Simulation summary

Compound; Space group; Case; Theory; Remark; Result; experiment
Fe9CoPd2; P4/mmm; +0.75% biaxial strain in the (001) plane; PBEsol; -; "mean density of states in a window of roughly ±0.4 eV centred on EF 0.859 states/eV per atom; spin polarization near EF -44.89 %; largest on-site spin moment 2.810 Bohr magnetons; E_strained − E_unstrained 0.479 meV atom⁻¹; average in-plane stress (tensile positive) 0.927 GPa"; -
C3Ta2Zr; P2_1/m; uniaxial [001] strain of -1%; r2SCAN; -; "unit-cell parameter a 5.580 Å; lattice constant b 3.213 Å; length of lattice vector c 7.771 Å; crystallographic density Dx 11.66 g/cc; average nearest-neighbor distance ⟨dNN⟩ 2.240 Å; shortest Ta–neighbor distance in the first coordination shell 2.223 Å"; -
S3Sb4SeTe2; -; 2D form, uniaxial Δa/a0 = +2%, with a the shortest lattice vector; SCAN; -; calculated minimum direct band gap 1.007 eV; -
CaF4Sr; R-3m; -1.5% isotropic strain within the (0001) plane; B3LYP; -; calculated Eg 9.48 eV; -
Mg2SSn2Te3; Pmmm; +3% isotropic strain within the (001) plane; PBEsol; -; "unit-cell parameter a 4.312 Å; lattice constant b 6.262 Å; length of lattice vector c 8.235 Å; crystallographic density Dx 5.234 g/cc; average nearest-neighbor distance ⟨dNN⟩ 2.943 Å; shortest S–neighbor distance in the first coordination shell 2.853 Å"; -
C6Ta4TiW; C2/m; -2.4% isotropic strain within the (100) plane; r2SCAN; -; calculated Eg 0.00 eV; -
CdSe2Zn; P6_3mc; cell parameters taken from HgZnSe2; PBEsol; without LO-TO splitting; highest Γ-point phonon frequency 228 cm⁻¹; -
cubic AlLaO3; Pm-3m; -; HSE06@PBE; -; calculated minimum direct band gap 5.315 eV; AlLaO3 (perovskite, R-3c): band gap 5.6 eV
CdS4Y2 thiospinel; -; -0.5% isotropic strain within the (001) plane; HSE06@PBE; -; calculated Eg 2.13 eV; -
NiAs-type CrSb; P63/mmc; -; PBE; doubtful: a reported test of magnetic order or of stability may not show what is said of it; formation energy per atom 0.10 eV per atom; formation enthalpy -5.999 kJ/mol (powder, 298 K, high-temperature direct synthesis calorimetry)
ErS2; P4/nmm; -; LDA+U; -; largest on-site spin moment 2.875 Bohr magnetons; -
CuPt-ordered AsGa2P; -; -; GFN1-xTB (tight binding); -; lowest optical phonon frequency at Γ (imaginary shown as negative) 58.87 cm⁻¹; -
PdCoSi4; P4/mmm; +2.25% biaxial strain in the (001) plane, other dimensions held; PET-OMAD-S (machine-learned potential); -; lowest optical phonon frequency at Γ (imaginary shown as negative) 134.1 cm⁻¹; -
C15 TaV2; -; cell parameters taken from HfV2; r2SCAN+SOC; -; mean density of states in a window of roughly ±0.2 eV centred on EF 1.366 states/eV per atom; -
Li2NbO6Ta; R3; R3 ordering, 54% unlike pairs; PBE; doubtful: it includes the strain energy of another functional's geometry; relative energy vs. the R3 ordering with 100% heteroatomic pairs 68.85 meV atom⁻¹; -
O6Si2Ti; C2; uniaxial [010] strain of -2%; r2SCAN; doubtful; average electron effective mass 7.58 m_0; -
B6Th; Pm-3m; -1.6% isotropic strain within the (001) plane; PBEsol; without LO-TO splitting; highest Γ-point phonon frequency 1417 cm⁻¹; -
NbO6Sr2Zr; P4/mmm; P4/mmm before relaxation; AM05; -; V/N 13.6 A^3/atom; -
Ga2SeTe; P3m1; -; PBE+rVV10L; doubtful: it includes the strain energy of another functional's geometry; formation energy per atom -0.41 eV per atom; -
Mo2Se3Te5W2; P3m1; uniaxial [0001] strain of -2%; HSE06@PBE; -; calculated Eg 0.86 eV; -
CuP2SbSe6; P-31c; -; PBE0; -; calculated Eg 2.15 eV; -
TiNb6N7; R-3m; -; PET-OMat-S (machine-learned potential); -; lowest optical phonon frequency at Γ (imaginary shown as negative) 68.69 cm⁻¹; -
Al4As3P; P-43m; -; LDA; -; "C44 55.51 GPa; Poisson's ratio (Voigt–Reuss–Hill average) 0.272; empirical-model Hv 6.441 GPa; vL (polycrystal) 6.271 km s⁻¹; shear sound speed (polycrystalline) 3.508 km s⁻¹; θD^el 416.3 K"; -
B27 BFe; -; -0.8% isotropic strain within the (001) plane; PBEsol; -; V/N 7.7 A^3/atom; unstrained BFe (Pnma): volume 8.23 Å³/atom (300 K, diffraction)